r²SCAN with half a core hole run on glassy Ga₂O₃, O atom (neighbours Ga at 1.79 Å (which has 4 O), Ga at 1.79 Å (4 O)), defect-free, quenched sample 2, 1 eV broadening, energy scale calibrated to ZnO's measured peak (remark: not checked against measurements; a learned potential made the glass) finished: cross section at the 1st of 4 maxima in the O K-edge NEXAFS spectrum = 1.29 Mb, σ_peak (O K-edge, 2nd of 4 peaks) = 0.82 Mb, σ_abs at the 3rd of 4 O K-edge peaks = 0.71 Mb, σ_peak (O K-edge, peak 4 of 4) = 0.56 Mb
optB88-vdW//r²SCAN+rVV10 run on Si-H/NH-terminated β-Si₃N₄(0001) (6.0 and 6.0 nm⁻², respectively), reaction RuO4 → RuO4(H)* (in which the surface's Si-H bond parts, with what it took from the surface in brackets), 1.50 nm² cell (remark: not checked against measurements) finished: energy of the adsorbed products relative to the separated reactants = -2.92 eV
HSE06 on r²SCAN geometries run on glassy InGaZnO₄, O atom (bonded to 1 Ga and 2 Zn; to 1 In, 1 Ga and 2 Zn without the defect; 3.21 Å from the defect) at an O vacancy holding one H (charge -1; as H on metal; the missing O was bonded to 3 In and 1 Zn; nearest metals Zn at 1.5 Å, Zn at 1.7 Å, Zn at 1.8 Å, Zn at 2.4 Å and Zn at 3.2 Å) (remark: such values missed their lab check; a learned potential made the glass; metals trap two of the electrons, and in HSE06 such forms are almost never as stable as charge +1; includes a lasting rearrangement of the glass) finished: ¹⁷O quadrupole coupling C_Q (eQV_zz/h) = -4.24 MHz
r²SCAN+rVV10 run on tetragonal (P42/nmc) HfO₂:La with La at a cation-site fraction of 12.5% and compensating V_O at an O-site fraction of 3.12%, clamped to the polar phase's (111) plane at +2% biaxial strain, in its own lowest orientation, one quasi-random Hf28La4O62 cell (remark: the tetragonal cell is distorted, and is tetragonal only on average) finished: average Bader charge of La = 2.15 e, average Bader charge of Hf = 2.72 e, average Bader charge of O = -1.37 e
scalar-relativistic r²SCAN run on isolated system of one neutral iron atom and one neutral cesium atom, lowest electronic state found, spin-unrestricted finished: 2M_S at R = 2.2 Å = 3, 2M_S at R = 2.4 Å = 3, 2M_S at R = 2.6 Å = 3
transition-state theory on rev-vdW-DF2//r²SCAN+rVV10 run on amorphous HfO₂ with 6.7 OH/nm², HfI4 adsorbed on a full inhibitor layer of bis(dimethylamino)dimethylsilane (bound by SiMe2(NMe2)2 + H* → SiC4H12N* + C2H7N; 1.7 per nm²), 1.19 nm² cell, gas at 10 Pa (remark: not checked against measurements; one patch of a glass that a learned potential made; with estimated vibrations) finished: log10(equilibrium coverage) of the molecularly adsorbed species at 250 °C, as a fraction of sites and with reactions neglected = -10.1
PBEsol on rescaled r²SCAN geometries run on cubic IrAl (space group Pm3̄m) finished: ΔEf = -0.94 eV atom⁻¹; vs measured: formation enthalpy = -185.5 kJ/mol (powder, direct synthesis calorimetry)
harmonic transition-state theory on rev-vdW-DF2 run on splitting of chemisorbed SiBrI into adsorbed SiBr and an iodine adatom on Si-terminated Mo₃Si(110) (remark: this method missed its lab check on barriers) finished: log10(k1/s⁻¹), forward step, T = 200 °C = 11.3, log10(k1/s⁻¹), forward step, T = 300 °C = 11.6, log10(k1/s⁻¹), forward step, T = 400 °C = 11.8, base-10 logarithm of the per-site reverse rate constant in s⁻¹ at 300 °C and unit coverages = 10.2
transition-state theory on r²SCAN+rVV10 run on bare C54 TiSi₂(001) surface, (dimethylamino)trimethylsilane adsorbed, 1.57 nm² cell, gas at 10 Pa (remark: not checked against measurements; includes a rearrangement of the surface; the slab has a lower form) finished: log10(equilibrium coverage) of the molecularly adsorbed species at 250 °C, as a fraction of sites and with reactions neglected = -4.3
r2SCAN meta-GGA run on cubic NaCl (space group Fm3̄m), cleavage fracture on (111) planes, cut between atomic planes 1.62 Å apart, with Na outermost on one side and Cl on the other finished: rigid decohesion energy at an opening of 1.4 Å = 1.249 J/m², rigid decohesion energy at an opening of 1.47 Å = 1.334 J/m², rigid decohesion energy at an opening of 1.9 Å = 1.852 J/m², rigid decohesion energy at an opening of 2.6 Å = 2.560 J/m², rigid decohesion energy at an opening of 3.6 Å = 3.047 J/m²
ωB97M-V//ωB97X-D3(BJ) run on gas-phase dissociation SiH2Ph⁻ → SiH2 + Ph⁻ (remark: not checked against measurements) finished: D(0 K) = 3.56 eV
RPBE on rescaled r²SCAN geometries run on single F atom inserted into amorphous Ru₅₀Ta₅₀, in one cell, at the most stable site, with nearby atoms Ta 2.15, Ta 2.16, Ru 2.28, Ta 2.28, Ta 2.68 Å away, without zero-point energy (remark: not checked against measurements; a learned potential made the glass) finished: energy change per atom on dissolving from F₂ gas into the most stable site = -1.33 eV
RPBE//rev-vdW-DF2 run on MoCp(CO)2(NO) adsorbed on Mo(110) precovered with 1.1 (Cp) per nm², 1.75 nm² cell (remark: the same calculation in rev-vdW-DF2 missed its lab check on clean surfaces; it may split as it lands) finished: adsorption energy ΔE_ads (exothermic negative) = -3.41 eV
r²SCAN+rVV10 run on pyridine adsorbed on a free monolayer of WSe2, coverage 0.66 per nm², intact (remark: not checked against measurements) finished: adsorbate binding energy Eb (more negative = stronger binding) = -0.46 eV
DD-PBE0 run on V_O in amorphous In-Ga-O (In:Ga = 1:5 at. ratio), Fermi level at the conduction band minimum, against ½O2 (remark: a learned potential made the glass; not checked against measurements) finished: standard deviation over samples of the lowest formation energy plus long-range migration barrier, charge +2 = 0.19 eV
transition-state theory on rev-vdW-DF2//r²SCAN+rVV10 (no better than guessing on published processes) run on pristine Mo(110) compared to a-SiO₂ with a surface OH density of 4.1 per nm², initial uptake of triethylaluminium after the inhibitor (dimethylamino)trimethylsilane (100 Pa; a full layer wherever it stays), precursor at 10 Pa (remark: this method missed its lab check on sticking probabilities; first steps on ideal surfaces, not a film's selectivity; one patch of a glass that a learned potential made; the limits are for a further step that takes 1 s or no time; the slab has a lower form; this approach missed its lab check on selectivity; uptake on Mo(110) may be too high; uptake on SiO2 may be too high) finished: lower estimate of log10 of the relative uptake rate, Mo(110) vs. SiO₂, at T = 250 °C = 18.3, upper limit of log10 of the uptake rate on Mo(110) over that on SiO₂ at 250 °C = 19.3